Calculated properties

crystal, symmetry, system, theory, remark, result, experimental value
ordered Cd0.25Hg0.25Zn0.5Te, Cm, -, DFT (PBEsol), -, hole effective mass (harmonic mean over directions) 0.135 mₑ; isotropic shear modulus μ (Hill approximation) 17.56 GPa; Hill Young's modulus EH 46.61 GPa; Poisson's ratio (Voigt–Reuss–Hill average) 0.327; polycrystalline longitudinal sound velocity 3.271 km s⁻¹; transverse elastic wave velocity in the polycrystal 1.658 km s⁻¹, -
NiAs-type scandium monotelluride, -, "ε = +3% along [11-20], all other strain components zero", HSE06 hybrid DFT, -, computed E_gap 0.00 eV, -
Zr-Cu-Ag compound ZrCuAg, P4/nmm, -, MACE-MPA-0 (machine-learned potential), doubtful: it relaxed to a cell whose proportions differ from the given one's by over 8%, lowest zone-centre optic mode frequency (negative when imaginary) 74.70 1/cm, -
hexagonal gadolinia, -, -, rigid-ion Morse (force field), without LO-TO splitting, highest phonon wavenumber at q = 0 (without LO–TO splitting) 496 1/cm, "Gd2O3 (Ia-3): highest zone-centre phonon 569 cm⁻¹ (powder, Raman)"
Au2Br3Cl, Pm, at 8 GPa, HSE06+D3(BJ), "doubtful: the run may have ended in a false, metastable or unconverged electronic or spin state", density of states within about 0.2 eV of the Fermi energy 0.356 states/eV per atom, -
silicon carbide (SiC), P42/mnm, +0.8% equibiaxial strain in (001), r2SCANh, -, computed E_gap 3.04 eV, "unstrained SiC (4H, P63mc): band gap 3.26 eV (300 K)"
OsNO2F6, Cmmm, at 6 GPa, DFT-LDA, -, magnetic moment per atom 0.30 μ_B/atom, -
tribarium tungstate (Ba3WO6), C2/m, -, DD-RSH-CAM, -, computed E_gap 5.30 eV, -